Computed values

PBEsol run on MoFe2Al intermetallic (I4/mmm, No. 139) finished: volume = 12.2 Å3/atom
PBEsol run on SnHf3Se2S6, ultrathin sheet finished: work function = 6.18 eV
PBE run on niobium tin sulfide (NbSnS4) (C2/m, No. 12) finished: mean density of states in a window of roughly ±0.2 eV centred on E_F = 0.421 states/eV per atom
MS2 run on lead cadmium tin sulfide (Pb3CdSn2S6) (Cmmm, No. 65) finished: mean density of states in a window of roughly ±0.4 eV centred on E_F = 0.033 states/eV per atom
SevenNet-0 (machine-learned potential) run on ordered Ga0.5Al0.5P (R3m, No. 160) finished: heat of formation = -0.54 eV/atom
PBEsol run on copper manganese gallium selenide (Cu2MnGaSe4) (I-4, No. 82), -1% axial strain in the [001] direction finished: theoretical energy gap = 0.00 eV
PBE+D4 run on CaS2 (I4/mmm) finished: theoretical lowest direct bandgap = 1.361 eV
PET-MAD-S 1.6 (machine-learned potential) run on Pd8Pb3Si (P-6m2) finished: volume = 17.3 Å3/atom
PET-OMat-S (machine-learned potential) run on spinel nickel germanate finished: volume = 10.3 Å3/atom
PBE run on Cd4P6ICl (C2), +0.8% biaxial strain in the (010) plane finished: volume = 24.3 Å3/atom
PET-OMAD-S (machine-learned potential) run on ordered Sr0.2Ca0.8S (R-3m, No. 166) finished: elastic constant C44 = 45.87 GPa, ν_H = 0.233, polycrystalline longitudinal elastic wave velocity v_l = 6.119 km s⁻¹, polycrystalline shear wave velocity = 3.609 km s⁻¹, Debye temperature Θ_D from the average sound velocity = 417.7 K
PET-MAD-S 1.6 (machine-learned potential) run on yttrium aluminum gallium carbide (Y6AlGaC2) (Fm-3m, No. 225) finished: volume = 23.0 Å3/atom
MACE-MPA-0 (machine-learned potential) run on tungsten ruthenium silicide (WRuSi) (F-43m, No. 216) finished: heat of formation = -0.12 eV/atom
WC run on SrSn3O4, sheet finished: theoretical lowest direct bandgap = 1.811 eV
r2SCAN run on GaInAsSb (Pmm2, No. 25), -1.5% equibiaxial strain in (010) finished: theoretical energy gap = 0.00 eV
PET-OMat-S+D3(BJ) (machine-learned potential) run on MoWS3Se (P3m1, No. 156), -1.2% equibiaxial strain in (0001) finished: volume = 17.7 Å3/atom
PBE run on CsPbBr2Cl (P4/mmm), -1% biaxial strain in the (110) plane finished: strain energy = 0.931 meV/atom, mean in-plane stress (negative in compression) = -0.337 GPa
PBEsol run on Zn10SSe8Te (Cm, No. 8), -1% equibiaxial strain in (001) finished: average electron effective mass = 0.10 m0
PBE run on cobalt tin sulfide (CoSnS3) (R3c, No. 161), ferromagnetically ordered finished: lattice parameter a = 6.222 Å, cell length c = 16.43 Å, density = 4.952 g/cc, mean nearest-neighbour distance = 2.364 Å
SCAN run on niobium molybdenum sulfide (NbMoS3) (P2_1/m, No. 11) finished: mean density of states in a window of roughly ±0.2 eV centred on E_F = 0.314 states/eV per atom
PET-OMAD-S (machine-learned potential) run on HfZrSe4 (I41/a) finished: heat of formation = -1.07 eV/atom
PBEsol run on Ag3Y2In3 intermetallic (P-6m2, No. 187) finished: density = 7.367 g/cc, mean nearest-neighbour distance = 2.877 Å, lattice parameter a = 4.990 Å, cell length c = 8.844 Å, mean first-shell distance at the Ag site = 3.155 Å
LDA run on cesium potassium sulfide (CsKS) (F-43m, No. 216) finished: polycrystalline shear modulus in the Voigt-Reuss-Hill approximation = 5.64 GPa, Hill Young's modulus E_H = 15.48 GPa, elastic constant C11 = 32.47 GPa, elastic constant C12 = 14.03 GPa, elastic constant C44 = 4.02 GPa
PW91 run on wurtzite AlN (P63mc), +1.2% shear strain between [0001] and [11-20] finished: theoretical energy gap = 4.07 eV; vs observed: unstrained AlN (wurtzite, P63mc): band gap = 6.1 eV (0 K)
LDA run on ordered Si0.5Sn0.5 (P6_3mc, No. 186) finished: volume = 26.7 Å3/atom
LDA run on chromium titanium hafnium nitride (CrTi2HfN4) (P2/m, No. 10), +0.8% equibiaxial strain in (001) finished: longest Cr–neighbour distance in the first coordination sphere = 2.112 Å, strain component in the direction normal to (001) = -0.644 %
PBEsol run on double perovskite NiSr2TeO6 (C2/m, No. 12) finished: mean bond length between the Ni site and its 6 nearest neighbours = 2.050 Å
PET-OMat-S (machine-learned potential) run on tetragonal SrTiO3 (I4/mcm), +1.5% biaxial strain in the (001) plane finished: volume = 12.5 Å3/atom; vs observed: unstrained SrTiO3 (I4/mcm): volume = 11.84 Å³/atom (diffraction)
PBEsol run on Hf2Ba2As3Br3 (P-6m2, No. 187) finished: volume = 27.1 Å3/atom
PBEsol run on simple cubic antimony finished: mean density of states in a window of roughly ±0.2 eV centred on E_F = 0.478 states/eV per atom, mean Fermi speed = 15.98 10⁵ m/s
MS2 run on zincblende Si0.5Ge0.5, +1.6% equibiaxial strain in (110) finished: theoretical lowest direct bandgap = 2.064 eV
LDA run on A-type yttria (P-3m1, No. 164) finished: volume = 12.8 Å3/atom; vs observed: Y2O3 (Ia-3): volume = 14.87 Å³/atom (diffraction)